Simulation summary

orthorhombic ZnSiO3 (Pnma)
functional: rigid-ion Morse (force field)
elastic Debye temperature θD: 750.3 K

Sn2Ge3Si7 (Cm)
functional: PET-MAD-S 1.6 (machine-learned potential)
elastic Debye temperature θD: 384.2 K

tetragonal Sr2H2ClBr (P4mm)
functional: DFT-PBEsol
elastic Debye temperature θD: 289.1 K

tetragonal Zr2CN (P4/mmm)
functional: DFT (r2SCAN)
elastic Debye temperature θD: 734.5 K

rhombohedral In5PAs4 (R3m)
functional: PET-MAD-S 1.6 (machine-learned potential)
elastic Debye temperature θD: 234.8 K

GaAlAsSb (Pmm2)
functional: PET-OMAD-S (machine-learned potential)
elastic Debye temperature θD: 292.5 K

FePI (Pmn21)
functional: revPBE
elastic Debye temperature θD: 375.4 K

Co (Fm-3m)
functional: DFT-PBE
elastic Debye temperature θD: 502.8 K
lab value: Debye temperature 410 K (cubic)

wurtzite CdSe
functional: DFT-PBE
elastic Debye temperature θD: 179.5 K
lab value: Debye temperature 180 K

cubic Laves phase HfZn2
functional: DFT-PBEsol
elastic Debye temperature θD: 324.4 K
lab value: Debye temperature 289 K (calorimetric, low-temperature thermal measurement)

BaH2 (Pnma)
functional: DFT-PBEsol
elastic Debye temperature θD: 249.1 K

tetragonal InScN2 (I-42d)
functional: PET-OMAD-S (machine-learned potential)
elastic Debye temperature θD: 388.7 K

tetragonal GaAlSb2 (P-4m2)
functional: DFT-PBEsol
elastic Debye temperature θD: 267.6 K

4H-Si (P6_3/mmc)
functional: DFT (r2SCAN)
elastic Debye temperature θD: 659.3 K
lab value: Si (Fd-3m): Debye temperature 640 K (bulk value)

fluorite-type FeSi2
functional: PET-OMat-S (machine-learned potential)
elastic Debye temperature θD: 456.7 K
lab value: FeSi2 (Cmce): Debye temperature 630 K (0 K, calorimetric, heat capacity)

AgPAsI (Pmm2)
functional: PET-OMAD-S (machine-learned potential)
remark: doubtful: it relaxed to a cell whose proportions differ from the given one's by over 8%
elastic Debye temperature θD: 176.8 K